We ran r2SCAN+D3(BJ) on AsSbCl3I3 (space group P3) and found that its lattice constant a is 7.456 Å, its lattice constant c is 6.242 Å, its density is 3.778 g/cm³, its mean distance to the nearest neighbour is 2.503 Å and its mean spacing of the layers is 6.242 Å.
When a sheet of GeBiSbS4 (space group R3m) (1L) is calculated with rev-vdW-DF2, the cleavage energy is 0.31 J/m².
When a sheet of TaSSe (space group R3m) (1L) is calculated with LDA (remark: doubtful), the work function is 6.04 eV.
When La2SrP2Cl2 (space group Cc) is calculated with PBEsol, the lattice constant a is 9.107 Å, the lattice constant b is 12.62 Å and the lattice constant c is 7.448 Å.
In experiments on TiSi2 (Fddd), the volume is 14.14 Å³/atom (diffraction). We ran LDA on C49 titanium disilicide and found that its volume is 13.6 Å³ per atom.
We ran PBEsol on the (010) surface of Ta2Nb2CN3 (space group C2/m) (4.5 Å film) and found that its work function is 4.13 eV.
We ran PBE on ZnGe2O5 (space group Cmcm) and found that its density is 5.404 g/cm³, its mean distance to the nearest neighbour is 1.885 Å, its lattice constant a is 3.627 Å, its lattice constant b is 9.868 Å, its lattice constant c is 9.981 Å and its mean distance from Zn to its 6 nearest neighbours is 2.126 Å.
We ran PBE on a (110)-oriented surface of Ru2CrLi (space group Fm-3m) (10.3 Å thick) (remark: doubtful) and found that its surface energy is 2.13 J/m².
We ran PBEsol on Cd replacing Cu in Al4CuPt (space group P4/mmm) (1 out of 4) and found that its density of states within about 0.4 eV of the Fermi level is 0.337 states/eV per atom.
When TiHf2SiO8 (space group Imm2) is calculated with PBE (remark: doubtful: it includes the strain energy of another functional's geometry), the formation energy is -3.11 eV per atom.
When Ni2Y2SiTe (space group R3m) is calculated with LDA, the volume is 18.8 Å³ per atom.
We ran PBE on Ti replacing Al in Al2YN3 (space group P-3m1) (1 out of 8) and found that its substitution energy is -1.03 eV.